Calculated properties

Formula	Space group	experiment	Functional	Result
monoclinic C12H8N2O5	C2/c, monoclinic	-	r2SCAN+rVV10	computed Eg (direct) 2.19 eV
RaAgTeF	P4/nmm	-	HSE06	computed Eg (direct) 2.21 eV; computed energy gap including spin-orbit interaction 1.92 eV; computed Eg^dir (with SOC) 1.92 eV
cubic sodium thioantimonite	P213, cubic	-	HSE06	computed Eg (direct) 3.33 eV; computed energy gap including spin-orbit interaction 3.17 eV; computed Eg^dir (with SOC) 3.26 eV
Rb2Cd(CO3)2	R-3m	-	HSE06	computed Eg (direct) 4.67 eV; computed energy gap including spin-orbit interaction 4.67 eV
monoclinic niobium pentoxide	C2, monoclinic	Nb2O5 (orthorhombic, Pbam): band gap = 3.5 eV; Nb2O5 (phase not stated): band gap = 3.48 eV	GW (G₀W₀@r2SCAN)	computed Eg (direct) 3.74 eV; renormalisation factor Z at the valence-band maximum 0.75; QP weight at the CBM 0.78; computed energy gap including spin-orbit interaction 3.18 eV; computed Eg^dir (with SOC) 3.74 eV
triclinic C12H10BrN3O2S	P-1, triclinic	-	HSE06	computed Eg (direct) 2.76 eV; computed energy gap including spin-orbit interaction 2.64 eV
tetragonal Rb3Mn2F7	I4/mmm, tetragonal	-	HSE06	computed Eg (direct) 5.21 eV
rhombohedral PdRuF6	R-3, rhombohedral	-	HSE06	computed Eg (direct) 2.36 eV
K2PtCl6-type rubidium hexachlorozirconate	-	-	HSE06	computed Eg (direct) 4.84 eV; computed energy gap including spin-orbit interaction 4.79 eV
trigonal Ca2I3Br	P-3m1, trigonal	-	HSE06	computed Eg (direct) 4.81 eV; computed energy gap including spin-orbit interaction 4.52 eV; computed Eg^dir (with SOC) 4.52 eV
Ba3Sc2O5I2	I4/mmm	-	r2SCAN+rVV10	computed Eg (direct) 4.06 eV; computed energy gap including spin-orbit interaction 3.75 eV
triclinic C8H16CoO12	P-1, triclinic	-	HSE06	computed Eg (direct) 2.92 eV
monoclinic Ca2TaVO6	P21/c, monoclinic	-	HSE06	computed Eg (direct) 2.70 eV; computed energy gap including spin-orbit interaction 2.59 eV
monoclinic Rb2PbP2O7	C2/c, monoclinic	-	HSE06	computed Eg (direct) 5.88 eV; computed energy gap including spin-orbit interaction 5.17 eV; computed Eg^dir (with SOC) 5.33 eV
monoclinic NaGdAs2O7	C2, monoclinic	-	HSE06	computed Eg (direct) 5.75 eV
triclinic C8H8N2O3	P-1, triclinic	-	HSE06	computed Eg (direct) 4.13 eV; computed energy gap including spin-orbit interaction 3.93 eV
monoclinic C5H10CuO6	P21, monoclinic	-	r2SCAN+rVV10	computed Eg (direct) 2.00 eV
tetragonal LiAlPo2	I-42d, tetragonal	-	HSE06	computed Eg (direct) 2.05 eV; computed energy gap including spin-orbit interaction 1.23 eV; computed Eg^dir (with SOC) 1.23 eV
Na3Ca2TaO6	C2/m	-	r2SCAN	computed Eg (direct) 4.93 eV; computed energy gap including spin-orbit interaction 4.82 eV
monoclinic Ag2PbOsCl8	P2/m, monoclinic	-	HSE06	computed Eg (direct) 0.94 eV
orthorhombic C4H7InO5	Cmcm, orthorhombic	-	r2SCAN+rVV10	computed Eg (direct) 5.22 eV
monoclinic Na3BiCl6	C2, monoclinic	-	HSE06	computed Eg (direct) 4.99 eV; computed energy gap including spin-orbit interaction 3.91 eV; computed Eg^dir (with SOC) 3.95 eV
monoclinic NaEuCl4	P2/c, monoclinic	-	HSE06	computed Eg (direct) 1.99 eV
zeta-vanadium pentoxide	-	V2O5 (Pmmn): smallest direct gap = 2.3 eV (powder, diffuse reflectance), band gap = 2.2 eV	HSE06	computed Eg (direct) 3.25 eV; computed energy gap including spin-orbit interaction 2.84 eV